Simulation summary

| formula | symmetry | system | experiment | functional | remark | result |
|---|---|---|---|---|---|---|
| potassium lithium niobium oxide KLiNb2O6 | R32 | - | - | SevenNet-l3i5 (machine-learned potential) | - | volume 12.6 Å³/atom |
| HfZrS4 | P-3m1 | -1.5% uniaxial strain along [1-100] | - | HSE06@PBE | - | calculated band gap 1.59 eV |
| Ca-Hg-Sn compound Ca2Hg3Sn | R-3m | - | - | SevenNet-0 (machine-learned potential) | - | bulk modulus 38 GPa |
| orthorhombic germanium monosulfide | Pnma | ε_[001] = -2%, uniaxial | unstrained GeS (orthorhombic layered, Pnma): hole mass 2.44 m_e (along c, 77 K, ARPES) | DFT (LDA) | doubtful: the k-points may have missed a band edge, or a crossing of bands | hole mass (harmonic mean over directions) 0.336 m_e |
| WMoC2O2 | Cm | ε_[010] = +1%, uniaxial | - | PBE+D3(BJ) | - | lattice constant a 12.44 Å; lattice constant b 2.835 Å; lattice constant c 3.722 Å; density 8.496 g/cm³; mean distance to the nearest neighbour 1.628 Å; shortest distance from W to its first shell of neighbours 2.098 Å |
| ZrTiSi4 | C2/m | +0.5% biaxial strain in the (010) plane | - | DFT-r2SCAN | - | volume 15.6 Å³/atom |
| Al4PSb2As | Pmm2 | under 8 GPa pressure | - | PET-MAD-S 1.6 (machine-learned potential) | without LO-TO splitting | highest zone-center phonon 447 cm-1 |
| Cs4Fe2S5 | Cm | - | - | PET-OMat-S (machine-learned potential) | not the ground state | formation energy -0.77 eV/atom |